- Ga4Al3P2As5 in #44: PET-OMAD-S (machine-learned potential) volume 22 Å3/atom
- Sn2Ge7Si in #8: PBEsol volume 25 Å3/atom
- Na5CuN2 in #139, 2 GPa: MACE-MPA-0 (machine-learned potential) volume 22 Å3/atom
- FePdPt2Ni4 in #115: PET-OMat-S (machine-learned potential) volume 13 Å3/atom
- MnPt3Ni4 in #123, +0.5% isotropic strain within the (001) plane: PBEsol (remark: not the ground state) volume 13 Å3/atom
- VCrGaC in #186: PBEsol volume 11 Å3/atom
- CdTe in R-3m: HSE06+D3 volume 33 Å3/atom; vs experimental value: CdTe (F-43m): volume 34.01 Å³/atom (diffraction)
- Ru7Ni in #225: SevenNet-0 (machine-learned potential) volume 14 Å3/atom